With PBE, we obtain for HfZr (space group P-6m2) an average DOS within approximately ±0.2 eV of the Fermi level of 0.892 states/eV per atom and a mean Fermi velocity ⟨v$_{F}$⟩ of 3.323 10⁵ m/s. With r2SCAN+rVV10, we obtain for calcite-type AlBO3 (space group R-3c) a mean atomic volume of 7.9 Å3/atom. Measurements on AlBO3 (R-3c) find a volume of 7.91 Å³/atom (diffraction). With PBEsol, we obtain for matlockite-type BaFI (space group P4/nmm) (-1.5% uniaxial strain along [110]) (remark: doubtful: it relaxed to a cell whose proportions differ from the given one's by over 8%) an electron band mass of 0.46 m_0. Calculations on BiVS4 (space group P-6m2) with LDA yield an average DOS within approximately ±0.2 eV of the Fermi level of 0.840 states/eV per atom, a DOS spin polarization near E$_{F}$ of -21.41 % and a highest spin moment of any atom of 0.407 μB. Calculations on GeSSe (space group P3m1) with PBE+D3(BJ) yield a C$_{44}$ of 11.01 GPa. With r²SCAN, we obtain for HfNbO₄ (space group P-4m2, No. 115) (remark: doubtful: the average over energy may be far from the value at the Fermi level itself, and can even change the other way) an average DOS within approximately ±0.2 eV of the Fermi level of 0.660 states/eV per atom. Calculations on a 2D sheet of NbTe$_{2}$ (at the lattice parameters of VTe$_{2}$) with WC (remark: doubtful) yield an average DOS within approximately ±0.2 eV of the Fermi level of 0.805 states/eV per atom. With HSE03, we obtain for ilmenite-type MgO$_{3}$Sn (space group R$\bar{3}$) a calculated band gap E$_{g}$ of 4.37 eV. Experimentally, MgO3Sn (phase not stated) has an optical gap of 3.38 eV (film, direct allowed, spray-deposited from 1:1 Mg:Sn solution, annealed at 500 C, Tauc plot). With PET-OMat-S (machine-learned potential), we obtain for AgS$_{2}$Sb (space group Pmmm) ((001) in-plane biaxial strain of +2.4%) an elastic strain energy of 4.341 meV/atom and an average in-plane stress (tensile positive) of 1.116 GPa. Calculations on CaGa$_{2}$ (space group R$\bar{3}$m) with r²SCAN yield a mean atomic volume of 24.7 Å3/atom. With PBE, we obtain for Rh$_{3}$Si$_{2}$ (space group P$\bar{3}$m1) an average DOS within approximately ±0.2 eV of the Fermi level of 0.244 states/eV per atom. Calculations on B$_{3}$GaN$_{2}$P$_{2}$ (space group P$\bar{6}$m2) with vdW-DF-cx (remark: doubtful: it includes the strain energy of another functional's geometry) yield an E$_{form}$ of 0.12 eV atom⁻¹. Calculations on corundum-type In$_{2}$O$_{3}$ (applied [1$\bar{1}$00]–[0001] shear of +3%) with HSE06@PBE yield a calculated smallest valence-to-conduction band gap at the same k-point of 2.668 eV. When unstrained In2O3 (cubic bixbyite, Ia-3) is measured, the optical gap is 3.75 eV. With HSE06@PBE, we obtain for GeO$_{2}$Sn (space group P4/nmm) a calculated band gap E$_{g}$ of 0.96 eV. Calculations on CN$_{4}$Nb$_{4}$Ta (space group Amm2) (8 GPa) with PBE yield an average DOS within approximately ±0.2 eV of the Fermi level of 0.322 states/eV per atom. With B3LYP, we obtain for C$_{2}$SiTi (space group P$\bar{4}$m2) a calculated smallest valence-to-conduction band gap at the same k-point of 2.004 eV.